First-principles data

[r²SCANh] Ag2HgGeSe3S [P1] (remark: without LO-TO splitting): highest-frequency Γ mode without LO–TO splitting = 362 cm-1
[r²SCANh] cubic Y2O3 (remark: without LO-TO splitting): highest-frequency Γ mode without LO–TO splitting = 599 cm-1; vs experimental value: highest zone-centre phonon 592 cm⁻¹ (powder, Raman)